Simulation summary

| formula | symmetry | method | E_form [eV/atom] | experiment |
|---|---|---|---|---|
| Mg2PdIn2 | #141 | r2SCAN | -0.3 | - |
| Mg14CuBi | #187 | r2SCAN | 0.0 | - |
| Rb3NpSn2Te6 | C2/m | r2SCAN+rVV10 | -0.9 | - |
| V3W2Cr | Cmmm | r2SCAN | 0.0 | - |
| LaIrSb | #62 | r2SCAN | -1.0 | - |
| BiH4Cl | #11 | r2SCAN+rVV10 | -0.2 | - |
| Cs2AgFe3F12 | #2 | r2SCAN+U | -2.6 | - |
| CrTa2O5N | #31 | r2SCAN+U | -2.6 | - |
| C4H4Li2O6 | #14 | r2SCAN+rVV10 | -1.2 | - |
| KYCuBr6 | #5 | r2SCAN+U+rVV10 | -1.5 | - |
| CoNi5Pt6 | Cmmm | r2SCAN | -0.1 | - |
| Hf2FeSi2 | #12 | r2SCAN | -0.7 | - |
| NH4AsO2 | P21/c | r2SCAN+rVV10 | -0.8 | - |
| TaNb4Se2S2 | C2/m | r2SCAN | -0.9 | - |
| Cs2TlCl3 | #167 | r2SCAN+rVV10 | -1.9 | - |
| Sc2PdGa2 | C2/m | r2SCAN | -0.8 | - |
| PdCuGa5 | #15 | r2SCAN | -0.1 | - |
| Y4Ir2Cu | R-3m | r2SCAN | -0.7 | - |
| YZn | #63 | r2SCAN | -0.4 | YZn (Pm-3m): formation enthalpy = -89.7 kJ/mol (give or take 0.023, extrapolated from higher temperatures, at 298 K, from the vapour pressure of zinc) |
| Sc3Ir4Zn | P4/mmm | r2SCAN | -0.9 | - |
| ZrCrMn | #74 | r2SCAN | 0.0 | - |
| Sr2Cu3Si5 | #72 | r2SCAN | -0.3 | - |
| Na2NiO2 | #36 | r2SCAN+U | -1.4 | - |
| CrFeAl12 | #38 | r2SCAN | -0.1 | - |
| La4CoGa | #15 | r2SCAN | -0.2 | - |
| Nb3Fe8Al | #160 | r2SCAN | -0.1 | - |
| La2PdSi2 | #12 | r2SCAN | -0.9 | - |
| RbMnSnBr5 | #15 | r2SCAN+U+rVV10 | -1.2 | - |
| TiNb | #11 | r2SCAN | 0.0 | - |
| Sr3Au2Ga3 | #63 | r2SCAN | -0.6 | - |
| Mg4RhPd | #123 | r2SCAN | -0.5 | - |
| Ba2NpSe4 | #55 | r2SCAN+rVV10 | -2.1 | - |